DFT results

At the PBE+D3(BJ) level, the GaAlO3(11-20) surface in R3c, No. 161 (film thickness 9.8 Å) shows an ionization potential of 7.17 eV.

At the GGA-PBEsol level, a (101)-oriented surface of rutile (titanium dioxide) (film thickness 12.5 Å) shows an ionization potential of 6.64 eV. Experiment gives TiO2 (P42/mnm) an ionisation energy of 8.2 eV ((110) face).

At the GGA-PBE level, the (10-10) surface of wurtzite CdTe in P63mc (3.9 Å film) shows an ionization potential of 5.22 eV. In the lab, CdTe (phase not stated) shows an ionisation energy of 5.78 eV (photothreshold).

According to GGA-PBE, the (100) surface of MgZnO2 in Pmn21 (6.6 Å film) has an ionization potential of 5.78 eV.